Computed values

Fe6Ge4Tb (R-3m) | DFT-r2SCAN (remark: 4f levels left out) | computed electronic band gap 0.0 eV
In2S3 (P3112) | DFT-r2SCAN | V/N 23 Å3/atom; vs measured: In2S3 (R-3c): volume 21.83 Å³/atom (diffraction)
Al3N3Sc (P3m1) | DFT-r2SCAN | V/N 12 Å3/atom
CuNb3O8 (Ibam), temperature: 300 | Boltzmann equation in r2SCAN | average lattice thermal conductivity at 300 K from the Boltzmann transport equation with r2SCAN 3.12 W/m-K | r2SCAN phonon thermal conductivity κ_ph in the direction of poorest heat conduction at 300 K 2.51 W/m-K | κ_L,max/κ_L,min (r2SCAN, 300 K) 1.5 | mean relative phonon linewidth at 300 K (r2SCAN) 4.0 % | ratio of coherence conductivity κ_c to total lattice thermal conductivity κ_L at 300 K (BTE with the r2SCAN functional) 30.37 %